LuAlF6 in P312 by DFT (r2SCAN) => magnetic moment 0.0 μB/atom
NaCd4As3 in R-3m by DFT (r2SCAN) => bulk modulus 41 GPa
LaAu in Pnma, no. 62 by DFT (r2SCAN) => density 10.10 g/cm³, energy above competing phases -73 meV/atom, cohesive energy 4.57 eV/atom, states at Fermi level 0.72 per eV per atom
CrGeO4 in I41md by hybrid DFT (HSE06) => computed least direct gap 1.25 eV, density 5.63 g/cm³
LiTaO₃ (lithium tantalate) in Pnma, no. 62 by DFT (r2SCAN) => shear modulus 77.1 GPa, Young's modulus 179 GPa [lab value: LiTaO3 (R3c): Young's modulus 200 GPa (approximate value); LiTaO3 (trigonal, R3c): shear modulus 92.02 GPa (298 K, Hill average of single-crystal elastic constants)]
LuThIr in Pnma, no. 62 by DFT (r2SCAN) => volume 25 Å³/atom
ScNiP in P6̄2m, no. 189 by DFT (r2SCAN) => shear modulus 83 GPa, Young's modulus 210 GPa
LiLuAs in P4/nmm, no. 129 by DFT (PBE) => magnetic moment 0.0 μB/atom
CsAg in Fm3̄m, no. 225 by DFT (r2SCAN) => computed band gap 1.2 eV
AgScSe₂ in Pccn, no. 56 by r2SCAN+rVV10 => formation energy -1.3 eV/atom
RuTa₃S₆ in P6₃22, no. 182 by DFT (r2SCAN) => formation energy -1.1 eV/atom
Gd₂CS in P6₃/mmc, no. 194 by DFT (PBE) => formation energy -1.2 eV/atom
BiTe₂O₅Br in P4/mmm, no. 123 by hybrid DFT (HSE06) => computed least direct gap 1.90 eV
HgRh₂O₄ in Fd3̄m, no. 227 by DFT (r2SCAN) => volume 12 Å³/atom
TlNi₂Se₃ in P6̄m2, no. 187 by DFT (r2SCAN) => magnetic moment 0.0 μB/atom
CrF2 in P-1 by DFT (r2SCAN) => volume 13 Å³/atom [lab value: CrF2 (P21/c): volume 12.96 Å³/atom (diffraction)]